{"compound": "AuCdIn8", "space_group": "C222", "method": "RPBE", "volume [Å³ per atom]": 28.7}
{"compound": "chalcopyrite lithium gallium telluride", "space_group": "I-42d", "method": "PBEsol+D3", "volume [Å³ per atom]": 28.6}
{"compound": "Al3Sb2As", "space_group": "I-4m2", "method": "PBE", "remark": "without LO-TO splitting", "top optical phonon [cm⁻¹]": 341}
{"compound": "Mg2GeZnS4", "space_group": "P4mm", "system": "+1.5% [100]/[001] shear strain", "method": "PET-OMAD-S (machine-learned potential)", "energy relative to the unstrained cell [meV/atom]": 0.505, "shear stress [GPa]": 0.616}
{"compound": "zinc-blende Si0.5Ge0.5", "system": "(110) plane strained biaxially by +1.2%", "method": "PBE+rVV10L", "remark": "without LO-TO splitting", "top optical phonon [cm⁻¹]": 397, "measured": "Si0.5Ge0.5 (diamond-type random alloy, Fd-3m): highest zone-centre phonon 490 cm⁻¹ (film, 300 K, Raman scattering)"}
{"compound": "ordered Sn0.5Si0.5O2", "space_group": "Pmma", "system": "at 1.5 gigapascals", "method": "PBE", "mean electron mass [electron masses]": 0.51}
{"compound": "In2Al4N3Sb3", "space_group": "P3m1", "system": "at 4 gigapascals", "method": "r2SCAN+rVV10", "lattice constant a [Å]": 3.170, "lattice constant c [Å]": 24.41, "density [g/cm³]": 5.820, "mean distance to the nearest neighbour [Å]": 2.242, "shortest distance from Sb to its first shell of neighbours [Å]": 2.789, "longest distance from Sb to its first shell of neighbours [Å]": 3.170}
{"compound": "Cd3S2Se", "space_group": "I4/mmm", "method": "SevenNet-0 (machine-learned potential)", "energy of formation [eV per atom]": -0.49}
{"compound": "ordered ZnS0.75Se0.25", "space_group": "P3m1", "method": "GLLB-SC", "hole mass (harmonic mean over directions) [m_e]": 0.426}
{"compound": "Hg2GaAlO4", "space_group": "P2/m", "system": "at 7.5 GPa", "method": "PBE", "density of states within about 0.2 eV of the Fermi level [states/eV per atom]": 0.424}
{"compound": "ScTaC2", "space_group": "P63/mmc", "system": "(11-20) plane strained biaxially by -1%", "method": "PET-OMat-S (machine-learned potential)", "volume [Å³ per atom]": 11.7}
{"compound": "L12-ordered Fe3Pt", "method": "PBEsol", "density of states within about 0.2 eV of the Fermi level [states/eV per atom]": 1.151, "mean Fermi velocity [10⁵ m/s]": 3.164, "spin polarisation near the Fermi level [%]": -40.60, "largest spin moment on one atom [μB]": 2.604, "measured": "ordered moment 2.7 μB (Cu3Au type, for Fe, 4.2 K, atomically ordered)"}
{"compound": "Sb2S", "space_group": "P4/nmm", "system": "fixed Sb2Se cell", "method": "r2SCAN+rVV10", "density of states within about 0.2 eV of the Fermi level [states/eV per atom]": 0.494}
{"compound": "cubic hafnium oxide", "space_group": "Fm-3m", "method": "MACE-MPA-0+D3(BJ) (machine-learned potential)", "energy relative to the P21/c structure [meV/atom]": 55.06}
{"compound": "palladium (Pd)", "method": "PBEsol", "bulk modulus [GPa]": 205, "measured": "bulk modulus 180 GPa (fcc)"}
{"compound": "nickel digermanide (NiGe2)", "space_group": "Cmce", "method": "PBEsol", "volume [Å³ per atom]": 14.7}
{"compound": "BiCuSeO", "space_group": "P4/nmm", "system": "-1% biaxial strain in the (110) plane", "method": "vdW-DF", "volume [Å³ per atom]": 18.8}
{"compound": "ordered Ga0.5Al0.5Sb", "space_group": "R3m", "system": "(0001) plane strained biaxially by +1%", "method": "PBEsol", "strain normal to the (0001) plane [%]": -0.521}
{"compound": "TiTaO4", "space_group": "Cmmm", "system": "at 15 GPa", "method": "PET-OMat-S (machine-learned potential)", "volume [Å³ per atom]": 10.8}
{"compound": "Hf2MoNbO8", "space_group": "Amm2", "method": "PBEsol", "density [g/cm³]": 8.983, "mean distance to the nearest neighbour [Å]": 2.094, "lattice constant a [Å]": 3.534, "lattice constant b [Å]": 7.071, "lattice constant c [Å]": 9.970, "mean distance from the Mo site to its 8 nearest neighbours [Å]": 2.149}
{"compound": "cobalt(II) selenide (CoSe)", "space_group": "P63/mmc", "method": "revPBE", "remark": "doubtful", "net moment [μB per atom]": 0.15}
{"compound": "CsH2SbO4", "space_group": "P21", "system": "-0.75% biaxial strain in the (001) plane", "method": "PBE+D3", "remark": "doubtful", "hole mass (harmonic mean over directions) [m_e]": 8.841}
{"compound": "PdNiSi2", "space_group": "P4mm", "method": "PET-OMat-S (machine-learned potential)", "bulk modulus [GPa]": 160}
{"compound": "VWSi2", "space_group": "Pmmm", "method": "PET-MAD-S 1.6 (machine-learned potential)", "lowest optical phonon at the zone centre (negative if imaginary) [cm⁻¹]": -125.9}